compound	symmetry	system	functional	volume [Å³/atom]	observed
Mg2Si	Fm-3m	-1% biaxial strain in the (111) plane	LAK	21	unstrained Mg2Si (Fm-3m): volume 21.22 Å³/atom (diffraction)